In experiments on Mg0.5Zn0.5O (alloy, P63mc), the band gap is 4.5 eV (film). At the HSE06 level, neutral antisite Zn on the Mg sublattice in ordered Mg0.5Zn0.5O (#115) (32 atoms/cell) shows a theoretical maximum gap around the Fermi energy of 3.318 eV and a theoretical energy of the lowest unoccupied state relative to the highest occupied state of 3.318 eV.
At the PBEsol level, the (100) face of Cs2AuBr7 (#139) (8.0 Å thick film) shows a VBM depth below vacuum of 6.33 eV.
According to HSE12, the (10-10) face of LaCu3Ge2 (#194) (3.5 Å thick film) has a theoretical band gap Eg of 0.00 eV.
At the optB88-vdW level, Mg6Pd2Cu (#164) shows a theoretical band gap Eg of 0.00 eV.
At the MACE-MPA-0 (machine-learned potential) level, a neutral vacant Ti site in CaIn2TiO6 (#146) (40-atom cell, chemical potentials of the pure elements) shows a formation enthalpy of 14.08 eV.
According to BEEF-vdW, a thin (110)-oriented layer of VMnAl2 (≈12-Å-thick layer) (remark: doubtful) has a magnetic moment per atom of 0.16 μB/atom.
At the vdW-DF2 level, RhAg8 (I4/mmm) shows a theoretical band gap Eg of 0.00 eV.
At the r2SCAN level, TiRh2Au6 (#71) shows a mean atomic volume of 16.5 Å³/atom.
At the r2SCAN+rVV10 level, the (111) face of Na2PdH6 (#225) (16.7 Å thick film) shows a VBM depth below vacuum of 5.92 eV.
According to HSE06, a thin (001)-oriented layer of NiGaO3 (thickness ≈ 9 Å, indexed as {0001} in the underlying hexagonal cell, Sc substituted for the outermost Ga) has a largest on-site spin moment of 1.654 Bohr magnetons.
According to LDA, Co substituting for Si in B20 nickel monosilicide (1 out of 16) (remark: doubtful: it includes the strain energy of another functional's geometry) has an energy of substitution of -1.24 eV.
According to HSE06, the (001) face of Ca2NH (calcium nitride hydride) (#227) (12.5 Å thick film) has a VBM depth below vacuum of 3.52 eV.